Within r2SCAN, Cr3TcBe [R3m] is found to have a shear modulus of 112 GPa and a Young's modulus of 270 GPa.
rock-salt CaO was studied in r2SCAN, where its energy given off in reacting with ice equals 0.52 eV per molecule and its mass that the first step takes up from ice equals 32.1 %.
Within r2SCAN, GaLu₃O₉SiSr [P2₁/c, #14] is found to have an energy above competing phases of 37 meV/atom.
Within the Boltzmann equation for a metal (on r2SCAN's electron-phonon coupling, with PBEsol's spin-orbit correction), Pt₃Zn₂Te (platinum zinc telluride) [I4/mmm, #139] (spin-orbit: if heavy) is found to have a phonon-limited resistivity at 300 K of 74.77 μΩ cm, a phonon-limited resistivity at 300 K along the best direction in r2SCAN, with any correction for spin-orbit coupling of 66.60 μΩ cm, a ratio of the highest to the lowest resistivity by direction in r2SCAN, with any correction for spin-orbit coupling of 1.49, a mean free path of electrons at 300 K in r2SCAN, with any correction for spin-orbit coupling of 3.7 nm, a Drude lifetime of the electrons at 300 K in r2SCAN, with any correction for spin-orbit coupling of 7.0 fs and a resistivity at 300 K of a square wire 8 nm wide in r2SCAN, with any correction for spin-orbit coupling of 83.6 μΩ cm.
Within r2SCAN, N₂Nd₃S [P3̄m1, #164] is found to have a width of the clear window above the lowest plasmon of 0.00 eV, a width of the hyperbolic range of photon energy of 0.57 eV, a chroma C* of 17, a lightness L* of 43, a redness a* of 9 and a yellowness b* of -15.
Within r2SCANh, HgV2O6 [C2/m] is found to have a volume of 13.6 Å³/atom. Experiment gives HgV2O6 (Pbca) a volume of 11.81 Å³/atom (diffraction).
Within r2SCAN+U, Ag₄PbNiO₆ (silver lead nickel oxide) [P312, #149] is found to have a volume of 13.8 Å³/atom.
ReRu2Al3Ge2 [P4/mmm] was studied in Meep, on r2SCAN, where its contrast of the mask's dense lines equals 94.6 % and its mask's difference in best focus between two pitches equals 5.1 nm.
KMgBr₃ (potassium magnesium bromide) [R3̄, #148] was studied in HSE06, where its frequency of the strongest Raman line in HSE06 equals 148 cm⁻¹, its scattering efficiency of the strongest Raman line above 50 cm⁻¹ in HSE06 equals 20.8 10⁻⁹ per cm and steradian, its scattering efficiency of all the Raman lines above 50 cm⁻¹, longitudinal ones aside, in HSE06 equals 41.6 10⁻⁹ per cm and steradian, its share of the strongest Raman line in the spectrum's area, in HSE06 equals 50 % and its highest vibration at Γ, without the longitudinal shift, in HSE06 equals 262 cm⁻¹.
LuScO₃ (lutetium scandium oxide) [P6₃cm, #185] was studied in r2SCAN, where its bulk modulus equals 168 GPa.
the As₂La₄O₄S₅(011̄) surface [P1, #1] was studied in r2SCAN+rVV10, where its surface energy equals 0.72 J/m2.
GaPSZn [P3m1, #156] was studied in r2SCAN, where its net magnetic moment equals 0.00 μB/atom.